DFT results

At the DFT-r2SCAN level, lanthanum manganese titanium oxide (LaMnTi₂O₆) [Pmc2₁] shows a volume of 12 Å³/atom.
At the HSE06 with spin-orbit coupling where it matters, over all directions level, MgGaAlON2 [Cmc21] shows a mean electron effective mass of 0.28 m_e.
At the DFT-HSE06 level, Si₃₉C₄₁ [Cm] shows a formation energy of -0.2 eV/atom.
According to DFT-r2SCAN, Pt₂ZrIn intermetallic [P6₃/mmc] has a density of 13.21 g/cm³, an energy above competing phases of 10 meV/atom, a cohesive energy of 5.82 eV/atom and a states at Fermi level of 0.52 per eV per atom.
According to DFT-r2SCAN, lithium aluminum boride (Li₂AlB₄) [R3̄m] has a calculated band gap of 0.0 eV.
According to G0W0 with spin-orbit coupling, magnesium gallium tin arsenide (MgGa₂SnAs₄) [I4̄2m] has a calculated band gap of 1.2 eV.
At the DD-RSH-CAM with spin-orbit coupling level, InGaP2 [P-42c] shows a calculated excess of the least direct gap over the band gap by DD-RSH-CAM of 0.00 eV.
According to the study of a molecule's splitting in DFT (r²SCAN, on a path from the gas that only a learned potential relaxed), the (210) surface of cesium lead oxide (Cs₂Pb₂O₃) [I2₁3] (remark: on (210)) has a barrier to splitting gaseous H2 in r2SCAN of 0 eV.
At the DFT-r2SCAN level, the (001) surface of W₄Mo intermetallic [I4/mmm] shows a work function of 2.9 eV.
At the DFT-r2SCAN level, gallium aluminum antimonide (GaAlSb₂) [P4̄m2] shows a formation energy of -0.2 eV/atom.
According to DFT-r2SCAN, molybdenum indium aluminum antimonide (MoIn₁₅Al₁₆Sb₃₂) [P4̄2m] has a formation energy of -0.2 eV/atom.
According to DFT-r2SCAN, SrNdAlGeO6 [R3] (remark: 4f moments left out) has a net magnetic moment of 0.0 μB/atom.
According to DFT-r2SCAN, a neutral Ga vacancy defect (Vac_Ga) in gold gallium oxide (AuGaO₂) [I4̄m2] has a change of the net moment by a vacancy of 0.00 μB.
According to DFT-r2SCAN, ScVRu₂ intermetallic [Fm3̄m] has a strongest Raman line above 50 cm⁻¹ of 217 cm⁻¹ and a highest vibration at Γ, without the longitudinal shift of 296 cm⁻¹.
At the DFT-HSE06 level, cadmium indium tin phosphide (CdIn₂SnP₄) [I4̄2m] shows a calculated band gap of 1.3 eV.
According to DFT-r2SCAN, La6MgAl3AsSe13 [P3] has a formation energy of -1.8 eV/atom.
According to DFT-HSE06, TiAl₂La₂BaO₉ [P3c1] has a calculated least direct gap of 4.75 eV and a calculated band gap with spin-orbit coupling of 4.69 eV.
According to DFT-r2SCAN, calcium hafnium nitride (CaHf₄N₆) [P2/m] has a shear modulus of 94 GPa and a Young's modulus of 236 GPa.
At the r²SCAN+rVV10, against HSE06's band edges level, P substituting for Te (P_Te) in magnesium cadmium telluride (Mg₃CdTe₄) [P4̄3m] shows a defect's acceptor level, above the valence-band top of 0.70 eV, a defect's deepest level, from the nearer band edge of 0.70 eV, a peak of the defect's emission of 1.65 eV and a defect's classical barrier to capture of 1.68 eV.
According to DFT-r2SCAN, the (10-1) surface of Rb2SiBr4 [P21/m] has a surface energy of 0.1 J/m2.
At the DFT-r2SCAN level, the (100) surface of barium strontium bismuth bromide (BaSr₂BiBr₃) [P4/mmm] shows a surface energy of 0.3 J/m2.
At the DFT-r2SCAN level, scandium tantalum germanide (Sc₂Ta₃Ge₄) [Pnma] shows a formation energy of -0.7 eV/atom.
At the a hybrid's calculation of manganese's light (HSE06 ΔSCF on r²SCAN+U's structure, scaled to measurement) level, corundum-type Ta₂Mg₄O₉ [P3̄c1] (ion: Mn2+) shows an energy of Mn²⁺'s emission of 1.89 eV.
At the DFT-HSE06 level, ScGa3O6 [P-1] shows a net magnetic moment of 0.0 μB/atom.